monoclinic Ir2Hg5 [C2/m] was studied in HISS, where its density of states within about 0.2 eV of the Fermi level equals 0.296 states/eV per atom.
Hf3Cu2 [I4/mmm] (at 4 GPa) was studied in r2SCAN meta-GGA, where its density of states within about 0.2 eV of the Fermi level equals 0.662 states/eV per atom.
Within WC, orthorhombic iron monoboride [Cmcm] is found to have a density of states within about 0.2 eV of the Fermi level of 0.743 states/eV per atom, a mean Fermi velocity of 2.944 10⁵ m/s, a spin polarisation near the Fermi level of -44.96 % and a largest spin moment on one atom of 1.530 μB. Experimentally, FeB (Pnma) has an ordered moment of 1.1 μB (for Fe, 4 K, magnetisation).
tetragonal ordered Cd0.8Zn0.2O [I4] was studied in DFT (PBEsol), where its density of states within about 0.2 eV of the Fermi level equals 0.203 states/eV per atom, its shear modulus (Hill average) equals 47.34 GPa, its Young's modulus (Hill average) equals 127.8 GPa, its elastic constant C11 equals 218.5 GPa, its elastic constant C12 equals 120.1 GPa and its elastic constant C13 equals 113.2 GPa.
Within r²SCAN+SOC, RuAl [Cmme] is found to have a density of states within about 0.2 eV of the Fermi level of 0.904 states/eV per atom.
tetragonal Ta4Cr3 [I4/mmm] was studied in r2SCAN meta-GGA, where its density of states within about 0.2 eV of the Fermi level equals 1.169 states/eV per atom, its shear modulus (Hill average) equals 41.75 GPa, its Young's modulus (Hill average) equals 118.0 GPa, its elastic constant C11 equals 344.3 GPa, its elastic constant C12 equals 168.2 GPa and its elastic constant C13 equals 163.0 GPa.
Within DFT (PBEsol), tetragonal NiZn2Si [I4/mmm] is found to have a density of states within about 0.2 eV of the Fermi level of 0.387 states/eV per atom, a mean Fermi velocity of 7.012 10⁵ m/s, a shear modulus (Hill average) of 38.78 GPa, a Young's modulus (Hill average) of 106.5 GPa, an elastic constant C11 of 204.1 GPa and an elastic constant C12 of 126.1 GPa.
Within HSE06 hybrid DFT, CaPt3B2 [P6/mmm] is found to have a density of states within about 0.2 eV of the Fermi level of 0.223 states/eV per atom.
PtPdNi2Si2 [P4mm] (-1.6% uniaxial strain along [001]) was studied in DFT (PBEsol), where its density of states within about 0.2 eV of the Fermi level equals 0.147 states/eV per atom, its Drude plasma energy (mean over directions) equals 3.639 eV, its Drude plasma energy (in the basal plane) equals 3.774 eV, its Drude plasma energy (along c) equals 3.353 eV, its resistivity times mean free path, ρλ (mean over directions) equals 26.68 10⁻¹⁶ Ω m² and its resistivity times mean free path, ρλ (in the basal plane) equals 24.70 10⁻¹⁶ Ω m².
tetragonal TiAuAl2 [P4/mmm] was studied in MS-PBEl, where its density of states within about 0.2 eV of the Fermi level equals 0.444 states/eV per atom and its mean Fermi velocity equals 5.251 10⁵ m/s.
Within r²SCAN+SOC, GaAlNP [R3m] is found to have a density of states within about 0.2 eV of the Fermi level of 0.055 states/eV per atom.
Within DFT (PBEsol), tetragonal Ag9Cu [P4/mmm] is found to have a density of states within about 0.2 eV of the Fermi level of 0.256 states/eV per atom, a shear modulus (Hill average) of 38.06 GPa, a Young's modulus (Hill average) of 103.5 GPa, an elastic constant C11 of 188.6 GPa, an elastic constant C12 of 74.33 GPa and an elastic constant C13 of 108.1 GPa.
Within HSE06 hybrid DFT, cubic Au3In [Pm-3m] is found to have a density of states within about 0.2 eV of the Fermi level of 0.258 states/eV per atom and a mean Fermi velocity of 13.57 10⁵ m/s.
rhombohedral GaB [R3m] was studied in r2SCAN meta-GGA, where its density of states within about 0.2 eV of the Fermi level equals 0.200 states/eV per atom, its mean Fermi velocity equals 12.81 10⁵ m/s, its Drude plasma energy (mean over directions) equals 9.225 eV, its Drude plasma energy (in the basal plane) equals 8.578 eV, its Drude plasma energy (along c) equals 10.40 eV and its resistivity times mean free path, ρλ (mean over directions) equals 8.544 10⁻¹⁶ Ω m².
L21 FeCo2Ge (uniaxial strain ε = +0.8% along [111]) was studied in LAK, where its density of states within about 0.2 eV of the Fermi level equals 0.146 states/eV per atom, its spin polarisation near the Fermi level equals 99.39 % and its largest spin moment on one atom equals 3.134 μB.
orthorhombic Co5Si [Cmmm] was studied in r2SCAN meta-GGA, where its density of states within about 0.2 eV of the Fermi level equals 0.622 states/eV per atom, its spin polarisation near the Fermi level equals -45.01 % and its largest spin moment on one atom equals 1.776 μB.